triclinic iodine trichloride in P-1 by HSE06+D3 => volume 33.6 Å³/atom; vs lab value: volume = 29.24 Å³/atom (123 K, diffraction)
tetragonal Nb2Pt in I4/mcm, +0.8% biaxial strain in the (001) plane by r2SCAN+SOC => volume 17.9 Å³/atom
hexagonal PrAuPb in P6_3mc by r2SCAN (remark: doubtful: the cell isn't fully relaxed) => volume 27.0 Å³/atom
monoclinic InGaAlVAs4 in Pm, +0.8% uniaxial strain along [100] by r2SCAN0 => volume 24.3 Å³/atom
tetragonal Nb8Au in I4/mmm by PET-OMat-S (machine-learned potential) => volume 18.2 Å³/atom
rhombohedral Hf2NbMo3 in R-3m by LDA => volume 17.6 Å³/atom
FePt in P4/nmm by r2SCAN (remark: doubtful: it relaxed to a cell whose proportions differ from the given one's by over 8%) => volume 13.9 Å³/atom; vs lab value: FePt (P4/mmm): volume = 13.80 Å³/atom (diffraction)
trigonal silver dicyanamide in P3_121 by PET-OMat-S (machine-learned potential) (remark: doubtful: it relaxed to a cell whose proportions differ from the given one's by over 8%) => volume 18.3 Å³/atom; vs lab value: AgC2N3 (Pnma): volume = 14.53 Å³/atom (diffraction)
tetragonal Ta2V2WRu in P4mm by PET-OMat-S (machine-learned potential) => volume 15.5 Å³/atom
tetragonal LaNi2P2 in I4/mmm, at 2.5 GPa by PBEsol => volume 14.7 Å³/atom; vs lab value: LaNi2P2 (I4/mmm) at ambient pressure: volume = 15.47 Å³/atom (diffraction)
rhombohedral Ti2AuC in R3m by r2SCAN => volume 13.9 Å³/atom
rhombohedral GaAl2B2N5 in R3m, -1.5% biaxial strain in the (0001) plane by r2SCAN => volume 8.6 Å³/atom
HfCu3Se2S2 in Cmm2 by r2SCAN+SOC => volume 22.1 Å³/atom
Nb4V2CN5 in P3m1 by r2SCAN => volume 10.1 Å³/atom
NaTlS2 in R3m by r2SCAN => volume 22.6 Å³/atom
NiAs-type SnCu in P63/mmc by PET-OMat-S (machine-learned potential) => volume 19.4 Å³/atom; vs lab value: volume = 19.33 Å³/atom (diffraction)
monoclinic Ir4Ga4AlB in C2/m by PBEsol => volume 14.4 Å³/atom
trigonal Li2TiN2 in P-3m1, +2.4% uniaxial strain along [1-100] by r2SCAN+D3(BJ)-ATM => volume 8.7 Å³/atom
SnSTe in C2/m by rev-vdW-DF2 => volume 29.6 Å³/atom
Ag2PbO2 in C2/c, -2.4% biaxial strain in the (010) plane by r2SCAN => volume 17.4 Å³/atom; vs lab value: unstrained Ag2PbO2 (C2/c): volume = 17.34 Å³/atom (diffraction)
L21 MnCo2Si, -1% biaxial strain in the (001) plane by HSE06 => volume 10.9 Å³/atom; vs lab value: unstrained MnCo2Si (Fm-3m): volume = 11.09 Å³/atom (diffraction)
monoclinic Ta4Ge3Sn in Pm by HSE06 => volume 19.0 Å³/atom
orthorhombic CsLi2Sb in Amm2 by r2SCAN => volume 33.0 Å³/atom
cubic W3Mo in Fm-3m by LDA => volume 15.3 Å³/atom
orthorhombic RhPt2Cu in Pmmm by r2SCAN => volume 14.1 Å³/atom
tetragonal CaSn2S3 in I4/mmm by LDA => volume 22.7 Å³/atom
trigonal Mg5ZnTe6 in P-31m, -1% uniaxial strain along [0001] by PET-MAD-S 1.6 (machine-learned potential) => volume 25.8 Å³/atom
tetragonal Mg3ZnZr4Bi4 in I4mm by HSE06 => volume 23.9 Å³/atom
tetragonal HfTa2NbC4 in P4/mmm by r2SCAN => volume 11.4 Å³/atom
tetragonal zinc tin antimonide in I-42d, +3.6% biaxial strain in the (001) plane by r2SCAN => volume 32.7 Å³/atom
monoclinic SnGe3S8 in C2/m by HSE06+D3(BJ) => volume 19.5 Å³/atom
rhombohedral Mg6SeTe5 in R3 by r2SCAN => volume 32.4 Å³/atom